{"formula": "SrCaCoAl", "sg": "Cm", "xc": "HSE06", "volume [Å³ per atom]": 29.4}
{"formula": "Ta3TiV2Cu2", "sg": "Pmm2", "xc": "SevenNet-0 (machine-learned potential)", "volume [Å³ per atom]": 15.6}
{"formula": "KNaLiVTe4", "sg": "I-4", "xc": "r2SCANh", "volume [Å³ per atom]": 34.4}
{"formula": "Co3Si", "sg": "P63/mmc", "case": "+1% biaxial strain in the (10-10) plane", "xc": "HISS", "volume [Å³ per atom]": 9.9}
{"formula": "AgAl", "sg": "P4/mmm", "xc": "LAK", "volume [Å³ per atom]": 17.6, "experiment": "AgAl (R-3m): volume = 17.18 Å³/atom (diffraction)"}
{"formula": "Sb3Al2AsN2P2", "sg": "Cm", "xc": "PET-OMAD-S (machine-learned potential)", "volume [Å³ per atom]": 20.8}
{"formula": "In2S", "sg": "P-3m1", "xc": "PBEsol", "volume [Å³ per atom]": 24.2}
{"formula": "NbGa", "sg": "Cmcm", "case": "(010) plane strained biaxially by -1.5%", "xc": "r2SCAN", "volume [Å³ per atom]": 16.2}
{"formula": "Ca3SiO", "sg": "Imma", "xc": "r2SCAN", "volume [Å³ per atom]": 20.9, "experiment": "Ca3SiO (Pnma): volume = 20.98 Å³/atom (diffraction)"}
{"formula": "mercury indium selenide", "sg": "P-42m", "xc": "mBEEF", "volume [Å³ per atom]": 30.3, "experiment": "HgIn2Se4 (I-4): volume = 28.00 Å³/atom (diffraction)"}
{"formula": "lithium hydroxide", "sg": "Ama2", "xc": "r2SCAN+rVV10", "volume [Å³ per atom]": 7.6, "experiment": "LiOH (P4/nmm): volume = 9.08 Å³/atom (diffraction)"}
{"formula": "MgZnS2", "sg": "I-42d", "case": "uniaxially strained by +2% along [110]", "xc": "HSE06", "volume [Å³ per atom]": 21.4}
{"formula": "Li3PTe4", "sg": "P-43m", "xc": "PBEsol", "volume [Å³ per atom]": 38.2}
{"formula": "tritin tetroxide", "sg": "P21/c", "case": "(100) plane strained biaxially by +3.6%", "xc": "rVV10", "volume [Å³ per atom]": 18.0}
{"formula": "SrPbCu2As2", "sg": "P-3m1", "xc": "PBEsol", "volume [Å³ per atom]": 21.2}
{"formula": "GeSi2N4", "sg": "Fd-3m", "case": "at 5 GPa", "xc": "PET-OMat-S (machine-learned potential)", "volume [Å³ per atom]": 8.8}
{"formula": "SbS2", "sg": "C2/m", "case": "(001) plane strained biaxially by -1%", "xc": "r2SCAN+D3(BJ)", "volume [Å³ per atom]": 22.9}
{"formula": "B5P3Sb2", "sg": "R3m", "xc": "HSE06", "volume [Å³ per atom]": 14.0}
{"formula": "AgCd2AlO4", "sg": "I-42m", "xc": "r2SCAN", "volume [Å³ per atom]": 14.3}
{"formula": "Ti", "sg": "P6/mmm", "xc": "PET-OMat-S (machine-learned potential)", "volume [Å³ per atom]": 17.1, "experiment": "Ti (P63/mmc): volume = 17.66 Å³/atom (diffraction)"}
{"formula": "B20 CoSi", "sg": "P213", "case": "+3% uniaxial strain along [111]", "xc": "HISS", "volume [Å³ per atom]": 10.3}
{"formula": "LiLa2TaO6", "sg": "P21/c", "xc": "PBEsol", "volume [Å³ per atom]": 12.7}
{"formula": "Al8P4As3Sb", "sg": "P3m1", "xc": "r2SCAN", "volume [Å³ per atom]": 22.4}
{"formula": "MoGe", "sg": "P4/nmm", "xc": "r2SCAN-L", "volume [Å³ per atom]": 15.4}
{"formula": "In3GaSeS3", "sg": "Pm", "case": "-1% biaxial strain in the (001) plane", "xc": "PBEsol", "remark": "doubtful: it relaxed to a cell whose proportions differ from the given one's by over 8%", "volume [Å³ per atom]": 22.5}
{"formula": "CsNaS2", "sg": "Imm2", "xc": "r2SCAN", "volume [Å³ per atom]": 37.7}
{"formula": "LaO2", "sg": "C2/m", "xc": "r2SCAN", "volume [Å³ per atom]": 15.5}
{"formula": "1T-palladium diselenide", "sg": "P-3m1", "case": "pressurized to 5 GPa", "xc": "PET-MAD-S 1.6 (machine-learned potential)", "volume [Å³ per atom]": 18.7, "experiment": "PdSe2 (Pbca) at ambient pressure: volume = 21.20 Å³/atom (diffraction)"}
{"formula": "LaSiAl", "sg": "P63/mmc", "xc": "vdW-DF-cx", "volume [Å³ per atom]": 22.6}
{"formula": "SrCa2Ga4", "sg": "Immm", "xc": "r2SCAN", "volume [Å³ per atom]": 26.1}
{"formula": "CoAlSi", "sg": "P21/m", "case": "pressurized to 6 GPa", "xc": "MACE-MPA-0 (machine-learned potential)", "volume [Å³ per atom]": 13.2}
{"formula": "Ti4Zr4Bi3Sb", "sg": "Amm2", "xc": "r2SCAN", "volume [Å³ per atom]": 22.0}